With DFT-r2SCAN, we obtain for BaAu4Bi4 [No. 87] a cell volume per atom of 28.7 Å³ per atom.

With DFT-PBEsol, we obtain for Ca2MoO5 [No. 5] (ε_biax = -2.25% in the (001) plane) a cell volume per atom of 14.3 Å³ per atom.

Calculations on C4OS5 [No. 7] with HSE06+D3 yield a cell volume per atom of 19.5 Å³ per atom. As measured, it has a volume of 18.66 Å³/atom (294 K, diffraction).

Calculations on TaCu6Al5 [No. 65] with DFT-r2SCAN yield a cell volume per atom of 13.4 Å³ per atom.

With DFT (LDA), we obtain for Cr3Ni5 [No. 65] (remark: doubtful) a cell volume per atom of 10.3 Å³ per atom.

Calculations on Ba2FeNbO6 [No. 225] with DFT-r2SCAN yield a cell volume per atom of 13.4 Å³ per atom.

Calculations on Pb3SnS4 [No. 123] (P4/mmm-ordered) with DFT-r2SCAN yield a cell volume per atom of 26.2 Å³ per atom.

With BLYP, we obtain for CsAgCdS2 [I-4m2] a cell volume per atom of 30.1 Å³ per atom.

Calculations on Pb2LaBiO6 [No. 12] with SevenNet-0 (machine-learned potential) yield a cell volume per atom of 16.9 Å³ per atom.

With DFT-r2SCAN, we obtain for Cs2NiBrCl5 [No. 107] a cell volume per atom of 30.2 Å³ per atom.

With vdW-DF3-opt2, we obtain for TlHgSbBr6 [No. 149] a cell volume per atom of 35.3 Å³ per atom.

Calculations on SmMn2Ga2 [No. 139] with SevenNet-0 (machine-learned potential) (remark: not the ground state) yield a cell volume per atom of 17.9 Å³ per atom.

Calculations on CuP2MoSe6 [C2/c] with rev-vdW-DF2 yield a cell volume per atom of 22.6 Å³ per atom.

With vdW-DF-cx, we obtain for KOsOBr4 [No. 12] (-2.4% [001] uniaxial strain) a cell volume per atom of 24.4 Å³ per atom.

With DFT-HSE06, we obtain for AlB2-type VB2 a cell volume per atom of 7.6 Å³ per atom. Measurements on it find a volume of 7.82 Å³/atom (diffraction).

With SOGGA, we obtain for TaMoNiAl [No. 216] (-0.75% [001] uniaxial strain) a cell volume per atom of 14.3 Å³ per atom.

Calculations on KO3Br [No. 11] with DFT-r2SCAN yield a cell volume per atom of 18.2 Å³ per atom. Measurements on KO3Br (R3m) find a volume of 16.95 Å³/atom (diffraction).

Calculations on ordered Mg0.25Cd0.25Hg0.5Se [No. 2] (ε_biax = -2.4% in the (010) plane) with DFT-PBEsol yield a cell volume per atom of 24.5 Å³ per atom.

Calculations on Ta2Mo5 [No. 166] (ε_biax = -2% in the (10-10) plane) with PET-OMat-S (machine-learned potential) yield a cell volume per atom of 16.1 Å³ per atom.

With MACE-MPA-0 (machine-learned potential), we obtain for ordered Ga0.8Al0.2As [No. 82] (ε_biax = +1.5% in the (001) plane) a cell volume per atom of 23.9 Å³ per atom.

Calculations on WB2 [No. 166] with HSE03 yield a cell volume per atom of 9.5 Å³ per atom. Experiment gives WB2 (P6/mmm) a volume of 8.03 Å³/atom (diffraction).

Calculations on CoNb2O6 [No. 12] with DFT-r2SCAN yield a cell volume per atom of 12.2 Å³ per atom. Experiment gives CoNb2O6 (Pbcn) a volume of 11.32 Å³/atom (diffraction).

With DFT-HSE06, we obtain for Hf2WPt [P4/mmm] a cell volume per atom of 18.2 Å³ per atom.

Calculations on Ti4N3 [No. 139] (under 7.5 GPa) with DFT-PBEsol yield a cell volume per atom of 10.3 Å³ per atom.

With DFT-r2SCAN, we obtain for Al4BAs4Sb [R3m] a cell volume per atom of 22.4 Å³ per atom.

Calculations on Ce2Au2O2TeS [No. 74] with DFT-PBEsol yield a cell volume per atom of 19.1 Å³ per atom.

Calculations on Cu3AgGa2Al2Te8 [C2] (+1.6% biaxial strain in the (001) plane) with DFT-r2SCAN yield a cell volume per atom of 28.7 Å³ per atom.

With HSE06+D3, we obtain for Zr2TiS3Se3 [No. 146] (-1% [11-20] uniaxial strain) a cell volume per atom of 23.2 Å³ per atom.

With MACE-MPA-0+D3(BJ) (machine-learned potential), we obtain for C3H5NS2 [No. 2] (under 1.5 GPa) a cell volume per atom of 10.4 Å³ per atom. Experimentally, C3H5NS2 (P-1) at ambient pressure has a volume of 11.34 Å³/atom (120 K, diffraction).

Calculations on ThPb [P4/mmm] with r²SCAN+SOC yield a cell volume per atom of 30.0 Å³ per atom. Experimentally, ThPb (I41/amd) has a volume of 29.15 Å³/atom (diffraction).

Calculations on ZrNi2Si2 [No. 139] with CHGNet 0.3.0 (machine-learned potential) yield a cell volume per atom of 13.8 Å³ per atom. Experimentally, it has a volume of 13.61 Å³/atom (diffraction).

With HSEsol, we obtain for IrCu2Al4 [No. 65] a cell volume per atom of 14.2 Å³ per atom.